Simulation summary

Formula  Symmetry  System  Theory  Remark  Result  experiment
monoclinic Cu2ZnGa2Se3S2  Cm, #8  -  r2SCAN  -  volumetric mass density 5.085 g cm⁻³; ⟨dNN⟩ 2.323 angstrom; length of lattice vector a 20.04 angstrom; b 3.887 angstrom; length of lattice vector c 5.517 angstrom; interaxial angle β in the conventional cell 105.9 degrees  -
trigonal Ac2NOCl  P3m1, #156  I substituting for Cl, 1 in 9  HSE06  -  substitutional energy 1.39 eV  -
trigonal Mg3Sc3CuGe2  P31m, #157  Pb substituting for Ge, 1 in 6  MACE-MPA-0 (machine-learned potential)  -  substitutional energy 1.11 eV  -
triclinic Ba2CaAl2As4  P-1, #2  Hg substituting for Al, 1 in 8  HSE06  -  calculated maximum gap around the Fermi energy 0.614 eV; calculated E_gap (HOMO-LUMO) 0.000 eV  -
rock-salt ZrN  Fm-3m, #225  Rh substituting for Zr, 1 in 16  PBEsol  doubtful  substitutional energy 4.89 eV  -
orthorhombic Ti8Al7Ge  Fmmm, #69  middle pair  PET-MAD-S 1.6 (machine-learned potential)  -  pairwise interaction energy ΔE_int (positive = repulsive) 0.055 eV  -
orthorhombic NbPdSi  Pnma, #62  Co substituting for Pd, 1 in 8  vdW-DF2  -  density of states N(E) averaged over approximately EF ± 0.4 eV 0.582 states/eV per atom  -
monoclinic VMo4  C2/m, #12  -  HSE03  -  calculated band gap 0.00 eV  -
orthorhombic Ga12Sn3Sb6Te2S  Fmm2, #42  -  r2SCAN  -  V/N 28.7 Å³/atom  -
monoclinic Y6Bi5Te  C2/m, #12  (010) slab, 13.2 Å film  HISS  -  density of states N(E) averaged over approximately EF ± 0.2 eV 0.271 states/eV per atom  -
tetragonal BaMg2AgSi  I4mm, #107  (100) slab, 6.8 Å film  rev-vdW-DF2  -  E_vac − EF 3.59 eV  -
La2PdCuGe2  P-6m2  Si substituting for Ge (next to 3 Pd), 12.5% Si  AM05  doubtful  density of states N(E) averaged over approximately EF ± 0.4 eV 0.641 states/eV per atom  -
geikielite (MgTiO3)  -  Cd substituting for Ti, 25% Cd  PBEsol+U  -  total magnetic moment per cell 1.998 μB; maximum site-projected spin moment 0.359 μB  -
monoclinic Au4Cu2Li2Zn  C2/m, #12  -  PET-OMAD-S (machine-learned potential)  -  formation energy -0.27 eV/atom  -
orthorhombic ScAuSnS2Se  Cmcm, #63  Ag substituting for Au, 1 in 6  vdW-DF3-opt1  doubtful: the cells may differ in a second way, such as a distortion that only some of them made, so their differences needn't come from the stated change  calculated maximum gap around the Fermi energy 0.487 eV; calculated E_gap (HOMO-LUMO) 0.487 eV  -
trigonal KCrS2  P-3m1, #164  -  HSE06  -  calculated band gap 2.40 eV  -
monoclinic BaAg2SiSe2Te2  C2, #5  -  r2SCAN  -  hole eff. mass (directional harmonic avg.) 0.373 m_0  -
W6Ag  -  (110) film, about 8 Å thick ({521} on the underlying cubic axes), with Ta for the outermost W  HSE06  -  calculated band gap 0.00 eV  -
orthorhombic InSn  Pmmn, #59  (001) slab, 20.1 Å film  SevenNet-0 (machine-learned potential)  -  surface formation energy 0.24 J m-2  -
ZnSiO3  Pnc2  (010) surface, 14.4 Å film  vdW-DF3-opt2  doubtful: it includes the strain energy of another functional's geometry  surface formation energy 1.11 J m-2  -
monoclinic CaCdI4  C2/m, #12  neutral I on the Ca site, 36-atom cell  r2SCAN+D3(BJ)  -  total magnetic moment per cell 3 μB  -
orthorhombic LaAl2Si2  Fmmm, #69  -  r2SCAN  -  V/N 19.3 Å³/atom  -
orthorhombic Ba3SiO  Imma, #74  P substituting for O, 1 in 6  r2SCAN  -  calculated maximum gap around the Fermi energy 0.455 eV; calculated E_gap (HOMO-LUMO) 0.000 eV  undoped Ba3SiO (orthorhombic inverse perovskite, Pnma): band gap 0.62 eV (ceramic, 300 K, diffuse reflectance)
InAl4P2Sb3  Cm  -  optB88-vdW  doubtful: it includes the strain energy of another functional's geometry  formation energy -0.36 eV/atom  -